Calculated properties

In experiments on unstrained GaSe (P63/mmc), the smallest direct gap is 1.97 eV (powder, diffuse reflectance). Within PBE+D3(BJ), 2H β-GaSe ((0001) plane strained biaxially by -2.25%, remaining dimensions unchanged) is found to have a calculated smallest direct gap of 1.311 eV.

Within LDA (VWN), Co$_{6}$AgNi [P-6m2] is found to have a density of states within about 0.2 eV of the Fermi level of 0.880 states/eV per atom, a spin polarisation near the Fermi level of -65.37 % and a largest spin moment on one atom of 1.701 μB.

Within PBEsol, InGa$_{2}$AsSb$_{2}$ [I-4m2] (uniaxially strained by +0.5% along [100]) is found to have a volume of 28 Å³ per atom.

BaCu$_{3}$Ga$_{4}$ [P4/mmm] was studied in RPBE, where its density of states within about 0.2 eV of the Fermi level equals 0.455 states/eV per atom.

Within PET-OMat-S (machine-learned potential), Ge$_{8}$S$_{3}$Se$_{5}$ [C2/m] is found to have a shear modulus (Hill average) of 33.24 GPa, a Young's modulus (Hill average) of 83.38 GPa, a Poisson's ratio (Hill average) of 0.254, a longitudinal speed of sound in a polycrystal of 4.442 km/s, a transverse speed of sound in a polycrystal of 2.550 km/s and an elastic Debye temperature of 302.0 K.

CoAsO3 [R3c] (+3% biaxial strain in the (0001) plane) was studied in PBE (remark: doubtful: the gap is so narrow that the bands may be crossed or inverted), where its calculated smallest direct gap equals 0.405 eV.

In the lab, ZnGeN2 (Pna21) shows a volume of 11.40 Å³/atom (diffraction). Within PET-OMAD-S (machine-learned potential), β-NaFeO2-type ZnGeN$_{2}$ is found to have a volume of 11 Å³ per atom.

Within PBEsol, BaCaTi$_{2}$O$_{6}$ [Fm-3m] ((001) plane strained biaxially by +2.4%) is found to have a volume of 12 Å³ per atom.

Within LDA, SrLa$_{2}$FeO$_{6}$ [R-3] is found to have a net moment of 0.2 μB per atom.

Within PBE, Sr$_{3}$Ti$_{2}$SnO$_{9}$ [P4/mmm] (uniaxially strained by +2.4% along [100]) is found to have a volume of 13 Å³ per atom.

Within PET-OMAD-S (machine-learned potential), ReRh [P4/mmm] (uniaxially strained by -1% along [110]) is found to have an energy relative to the unstrained cell of 1.503 meV/atom and a uniaxial stress, positive in tension of -3.405 GPa.

Within PBE, CoPt2PdSi4 [Pm] (+1% biaxial strain in the (100) plane) is found to have a longest distance from Pt to its first shell of neighbours of 2.977 Å and a strain normal to the (100) plane of -0.831 %.

Mg6AlSn [P-6m2] (+0.75% biaxial strain in the (11-20) plane) was studied in SevenNet-l3i5 (machine-learned potential), where its energy relative to the unstrained cell equals 0.291 meV/atom and its mean in-plane stress, positive in tension equals 0.283 GPa.

In3GaN4 [P3m1] (+1% biaxial strain in the (0001) plane) was studied in PET-OMat-S (machine-learned potential), where its volume equals 15 Å³ per atom.

Mn$_{3}$Co$_{3}$GaGe [P4mm] was studied in PBEsol, where its density of states within about 0.2 eV of the Fermi level equals 0.886 states/eV per atom, its spin polarisation near the Fermi level equals 5.52 % and its largest spin moment on one atom equals 2.234 μB.

Zr$_{2}$CN [P4/mmm] ((001) plane strained biaxially by -1.2%) was studied in SevenNet-l3i5 (machine-learned potential), where its volume equals 13 Å³ per atom.

A freestanding sheet of Bi$_{2}$Se$_{3}$ was studied in SevenNet-l3i5 (machine-learned potential), where its mean in-plane Young's modulus of the sheet equals 45.15 N/m.

Within PET-OMat-S (machine-learned potential), a sheet of Pb2SSe (-1% uniaxial strain in its plane, at right angles to a shortest lattice vector) is found to have a lowest optical phonon at the zone centre (negative if imaginary) of 24.19 cm⁻¹.

Ti$_{8}$CN$_{3}$ [C222] was studied in PBEsol, where its longest distance from C to its first shell of neighbours equals 2.079 Å.

NaTl$_{2}$CrF$_{6}$ [Fm-3m] was studied in r²SCAN, where its largest spin moment on one atom equals 2.860 μB.

In$_{4}$Al$_{2}$N$_{3}$As$_{3}$ [Pmm2] ((001) plane strained biaxially by -3%, remaining dimensions unchanged) was studied in PBEsol, where its density of states within about 0.4 eV of the Fermi level equals 0.184 states/eV per atom and its mean in-plane stress, positive in tension equals -6.991 GPa.

Pr$_{3}$CdC [Pm-3m] was studied in PBE+U, where its net moment equals 1.4 μB per atom.

A freestanding sheet of InGaSTe$_{2}$ was studied in PET-OMAD-S (machine-learned potential), where its energy of formation equals -0.2 eV per atom.

Ga2Al2PAs3 [P-4m2] (+0.5% biaxial strain in the (001) plane) was studied in r²SCAN, where its static permittivity equals 11.

Measurements on AgGaS2 (I-42d) find a volume of 21.30 Å³/atom (diffraction). chalcopyrite AgGaS$_{2}$ [I-42d] (starting from the I-42d structure) was studied in PET-OMAD-S (machine-learned potential), where its volume equals 21 Å³ per atom.

Gd$_{2}$O$_{3}$ [P-4m2] was studied in r²SCAN, where its largest spin moment on one atom equals 6.827 μB.

Within PBE+D3(BJ), GaAl$_{3}$P$_{2}$Sb$_{2}$ [P-4m2] ((001) plane strained biaxially by +3%, remaining dimensions unchanged) is found to have a calculated smallest direct gap of 0.605 eV.

YScInN$_{3}$ [P3m1] was studied in r²SCAN (remark: doubtful: it includes the strain energy of another functional's geometry), where its energy of formation equals -1.3 eV per atom.

Within PBEsol, a freestanding sheet of GeSe (uniaxially strained by +2.4% along a shortest lattice vector) is found to have a transverse strain in the plane of -1.549 %.

Si$_{4}$Ge$_{5}$C [R3m] was studied in PBEsol, where its density of states within about 0.2 eV of the Fermi level equals 0.058 states/eV per atom.

Ni$_{2}$In$_{3}$ [P-3m1] ((11-20) plane strained biaxially by +1.5%, remaining dimensions unchanged) was studied in MACE-MPA-0 (machine-learned potential), where its energy relative to the unstrained cell equals 5.130 meV/atom and its mean in-plane stress, positive in tension equals 2.874 GPa.

AlW6 [Fmmm] was studied in PBE, where its volume equals 16 Å³ per atom.